First-principles data

| crystal | space group | system | theory | remark | result | expt. |
|---|---|---|---|---|---|---|
| ordered Hg0.8Cd0.2Se0.2Te0.8 | #160 | - | PET-OMAD-S (machine-learned potential) | - | ΔH_f -0.2 eV per atom | - |
| AuSbSe2 | P3m1 | - | PBEsol | - | ΔH_f 0.1 eV per atom | - |
| CuAu-type In0.5Ga0.5P | - | - | revPBE | doubtful: the result may owe much to the strain of another method's geometry | calculated band-gap energy 1.1 eV | In0.5Ga0.5P (alloy, F-43m): band gap = 1.9 eV (298 K, direct, disordered, lattice-matched to GaAs, spectroscopic ellipsometry) |
| cubic perovskite cesium lead tribromide | - | -1.5% uniaxial strain along [110] | r²SCAN | - | cell volume per atom 42 Å^3/atom | unstrained CsPbBr3 (Pm-3m): volume = 40.45 Å³/atom (diffraction) |
| Cr7KO12 | #148 | - | PBE+U | - | cell parameter a 10.79 angstrom; c 6.145 angstrom | - |
| WMoTe4 | P-6m2 | - | rVV10 | - | C33 50.29 GPa; C44 16.76 GPa; Poisson's ratio (Voigt–Reuss–Hill average) 0.221 | - |
| ordered CuGa0.5Al0.5O2 | #10 | - | PBE | - | cell volume per atom 11 Å^3/atom | - |
| t-zirconium dioxide | - | - | PBEsol | - | static dielectric constant κ 50 | static permittivity = 26 (tetragonal, ceramic, 298 K, at 100 kHz) |
| TaY3O7 | #63 | on the lattice of Sc3TaO7 | PBEsol | - | calculated smallest direct gap 3.241 eV | - |
| aluminium telluride (Al2Te3) | #146 | - | PBE | - | electron band mass 0.16 m_e | - |
| L11 CuNi | - | - | PBEsol | - | average electron speed at the Fermi level 3.482 10⁵ m/s | - |
| LaTiNS2 | I212121 | - | PBEsol | - | calculated band-gap energy 0.0 eV | - |
| Cd2ZrHfO6 | P4/mmm | - | PBEsol | - | ΔH_f -2.3 eV per atom | - |
| RuTiSr2O6 | #123 | - | revPBE | - | density of states N(E) averaged over approximately E_F ± 0.2 eV 0.336 states/eV per atom | - |
| Bi2Mg2Ca | #164 | on the lattice of CaMg2Sb2 | PBE | - | C33 71.11 GPa; C44 28.29 GPa; Poisson's ratio (Voigt–Reuss–Hill average) 0.264; polycrystalline longitudinal sound velocity 3.675 km s⁻¹; polycrystalline transverse sound velocity 2.081 km s⁻¹; elastic Debye temperature θ_D 224.5 K | - |
| InGaAs2 | P3m1 | - | CHGNet 0.3.0 (machine-learned potential) | - | G_VRH 2.46 GPa; E_VRH 7.25 GPa; C11 47.17 GPa; C12 43.03 GPa; C13 36.64 GPa; C33 57.89 GPa | - |